Computed values

According to DFT (PBEsol), Ag₂ZnCl₄ (I4̄) has an arithmetic mean of the Voigt and Reuss shear moduli of 4.19 GPa, a modulus of elasticity (Hill average) of 11.31 GPa, a C11 of 20.07 GPa and a C12 of 16.21 GPa.
According to r2SCAN+D3(BJ), a sheet of Cu2VS4 (P-42m) (1 layer) has an average nearest-neighbor distance of 2.195 Å, a thickness between the outermost atoms of 2.495 Å and an a-axis lattice constant of 5.351 Å.
According to DFT (PBEsol), Ti2ZnAl3 (P63/mmc) has a lowest optical-branch frequency at the BZ center (negative for an imaginary mode) of 86.56 cm⁻¹.
At the r2SCAN+rVV10 level, Ga substituting for Mn in K6MnTe4 (P63mc) (1 in 4) (remark: doubtful: the moment doesn't fit the electron count, so bands are partly filled on this k-mesh) shows a net μ_spin per cell of 15.5 μB and a maximum atom-resolved spin moment of 4.508 μB.
According to r2SCAN meta-GGA, a silver dopant on a rhodium site in YRh₄B₄ (P4₂/nmc) (6.25% Ag substitution) has an a-axis lattice constant of 5.318 Å, a c of 7.454 Å, an average of the 5 shortest interatomic distances from the doping site of 2.348 Å and a ΔV/V (per-atom volumes) of 0.848 %.
According to r2SCAN meta-GGA, a bromine dopant on a sulfur site (site 2 of 3) in Pb₂SSe (Pm) (1 out of 6) has a computed widest gap in the density of states around EF of 0.340 eV and a computed gap between the highest occupied and lowest unoccupied levels of 0.000 eV. When undoped PbS0.5Se0.5 (alloy, Fm-3m) is measured, the band gap is 0.33 eV (300 K).
At the DFT-LDA level, the Ta₂Nb₅ (101̄1) surface (R3̄m) (7.9 Å thick) shows a computed band-gap energy of 0.00 eV.
At the SevenNet-0 (machine-learned potential) level, NaAlSnPbO₆ (R3) shows a volume of 12.3 A^3/atom.
According to MACE-MPA-0 (machine-learned potential), Zr₆ZnSb₂ (P6̄2m) has an arithmetic mean of the Voigt and Reuss shear moduli of 49.89 GPa, a modulus of elasticity (Hill average) of 128.5 GPa, a C11 of 167.4 GPa, a C12 of 78.97 GPa, a C13 of 74.08 GPa and a C33 of 128.6 GPa.
According to HSE06 hybrid DFT, the Au₆AgIn₂ (100) surface (P4₂/mnm) (17.8 Å thick) has a density of states within about 0.2 eV of the Fermi energy of 0.266 states/eV per atom.
At the r2SCAN meta-GGA level, Ti₅Pd₆Al (Immm) shows a volume of 15.2 A^3/atom.
At the HSE06 hybrid DFT level, Ga3AlSiO8 (Cm) shows a computed widest gap in the density of states around EF of 4.974 eV and a computed gap between the highest occupied and lowest unoccupied levels of 4.974 eV.